Calculated properties

| Crystal | Space group | System | Theory | Electron affinity [eV] | measured |
|---|---|---|---|---|---|
| CaGe₄O₉ (201̄) | C2 | top layer O, then Ge, from the bulk band edges | hybrid DFT (HSE06) | 3.97 | - |
| Ga4SbAs3 | P-43m | (100) surface, ending in half a plane of As over 2 Ga, from the bulk band edges | hybrid DFT (HSE06) | 4.36 | - |
| Ca₂InNbO₆ (001) | P2₁/c | top layer 2 O, then InNb, from the bulk band edges | hybrid DFT (HSE06) | 2.23 | - |
| Lu2Si2O7 | P21/c | (011) surface, ending in O over Lu, O and O, from the bulk band edges | DFT (r2SCAN) | 1.23 | - |
| Na₂Nb₂(P₂O₇)₃ (112̄0) | P6₃/m | top layer 4 O, then 2 O (out of P₂O₂), a half layer of O, 2 P (out of P₂O₂) and P₄O, from the bulk band edges | DFT (r2SCAN) | 7.25 | - |
| BaCaZnP₂ (100) | Cmc2₁ | top layer BaCaZnP₂, then BaCaZnP₂, from the bulk band edges | hybrid DFT (HSE06) | 2.62 | - |
| SrLaO₂(O₂) | Cm | (110) slab, top layer Sr, then O, from the bulk band edges | DFT (r2SCAN) | 2.81 | - |
| Cu2Al2Se3S | C2 | (001) surface, ending in Se over Al, from the bulk band edges | DFT (r2SCAN) | 3.75 | - |
| GeS (103) | P4/nmm | top layer S, then Ge, from the bulk band edges | hybrid DFT (HSE06) | 3.67 | GeS (Pnma): electron affinity = 4.11 eV (photoemission ionisation energy minus band gap) |
| Ba2WO3F4 | Cc | (010) surface, ending in BaO over F, from the bulk band edges | DFT (r2SCAN) | 3.59 | - |
| CuScOSe (101) | P4/nmm | top layer Sc, then CuO, from the bulk band edges | hybrid DFT (HSE06) | 1.95 | - |
| Ag₂PdF₆ (110) | P4₂/mnm | top layer F, then 2 F, from the bulk band edges | DFT (r2SCAN) | 6.52 | - |